Computed values

- W2Si3Ge (Amm2): PET-MAD-S 1.6 (machine-learned potential) shear modulus (Hill average) 162.9 GPa, Young's modulus (Hill average) 381.5 GPa
- monoclinic Ru2IrNiSi8 (P2/m): DFT-r2SCAN mean distance from Ru to its 8 nearest neighbours 2.431 Å
- SnGe3 (R3m), Sb substituting for Ge (next to 4 Ge), under +0.5% of biaxial strain in the (0001) plane ({111} on the underlying cubic axes), 1 in 21: DFT-PBEsol density of states within about 0.4 eV of the Fermi level 0.146 states/eV per atom
- hexagonal Cu2GaAlO4 (P-6m2): MACE-MPA-0 (machine-learned potential) elastic constant C44 35.00 GPa
- D019 Fe3Ga (P63/mmc): DFT-PBEsol density of states within about 0.2 eV of the Fermi level 0.699 states/eV per atom, spin polarisation near the Fermi level 3.55 %, largest spin moment on one atom 2.137 μB [expt.: Fe3Ga (Fm-3m): ordered moment 1.7 μB (for Fe)]
- monoclinic Ni2Ag3 (C2/m): PET-OMat-S (machine-learned potential) volume 15 Å³ per atom
- rhombohedral WSiC2 (R3m), Al_Si, substituted fraction x = 1/7: DFT (LDA) density of states within about 0.4 eV of the Fermi level 0.374 states/eV per atom
- Ga4S3Te3 (Cm): PBE+D3 (remark: doubtful: it includes the strain energy of another functional's geometry) energy of formation -0.4 eV per atom
- monoclinic Au2AgPd5In2 (Pm): SevenNet-l3i5 (machine-learned potential) bulk modulus 111 GPa
- Bi, thin film exposing the (11-20) face, roughly 12 angstroms thick: DFT-PBE lattice constant a 4.830 Å, lattice constant b 6.663 Å, mean distance to the nearest neighbour 3.001 Å, height between the outermost atoms 8.790 Å
- wurtzite AlN (P63mc), (10-10) surface, 16.1 Å film: PBE+D3(BJ) theoretical band gap 2.8 eV [expt.: bulk AlN (P63mc): band gap 6.02 eV (298 K, direct)]
- AgReO4 (I41/a), (001) surface, 8.5 Å film: HSE06@PBE theoretical band gap 3.7 eV
- orthorhombic NiPdGe2 (Pmn21), (100) surface, t_film = 7.0 Å: DFT-PBEsol work function 4.6 eV
- monoclinic BiSbTe3 (P21/m), 2D sheet, 1 monolayer: PBE+D3(BJ) cleavage energy 0.5 J/m²
- trigonal InAlSbAs (P3m1), Zn_In (next to 3 As and 1 Sb), substituted fraction x = 1/9: DFT (LDA) (remark: doubtful) substitution energy 0.0 eV
- Zn2Ti3O8 (R-3m), (0001) surface, 14.1 Å film: DFT-PBEsol ionization potential 6.6 eV
- ZnSiCl6, 2D sheet: DFT-PBEsol electron affinity 3.6 eV
- monoclinic Sb4Se3Te3 (Cm), 2D sheet, 1 monolayer: SevenNet-l3i5+D3(BJ) (machine-learned potential) cleavage energy 0.4 J/m²
- rhombohedral Zr3TaC4 (R-3m), neutral H_i, 32-atom supercell: DFT-PBEsol density of states within about 0.4 eV of the Fermi level 0.235 states/eV per atom
- PdNiBi2 (P-3m1), (11-20) surface, 4.3 Å film: DFT-PBE surface energy 0.5 J/m²
- orthorhombic TiSi (Cmmm), (010) surface, t_film = 8.4 Å: DFT-PBE mean distance to the nearest neighbour 2.633 Å, distance between the film's outermost nuclei 6.299 Å, shortest distance between two atoms 2.632 Å
- orthorhombic GeSi2O6 (C222): PBE+rVV10L theoretical band gap 4.4 eV
- natisite-type Li2TiSiO5, Bi_Ti, substituted fraction x = 1/4: DFT-PBEsol net spin moment of the cell 0.999 μB, largest spin moment on one atom 0.192 μB
- 3R-WS2 (R3m), sheet, 4 layers: HSE06@PBE theoretical band gap 1.5 eV [expt.: WS2 (R3m): optical gap 2.0 eV (nanostructure, 1 layer, 295 K, photoluminescence)]